Calculated properties

lithium scandium zirconium oxide LiScZr2O6 (space group R3, No. 146) by DFT-PBEsol → crystal density 4.634 g cm⁻³, mean nearest-neighbour (NN) spacing 2.048 Å, a-axis lattice constant 5.352 Å, unit-cell edge length c 14.32 Å, mean distance between the zirconium site and the 6 closest atoms 2.106 Å
β-Zn2V2O7 by DFT-r2SCAN → atomic volume 12.1 Å³ per atom [lab value: volume = 12.71 Å³/atom (diffraction)]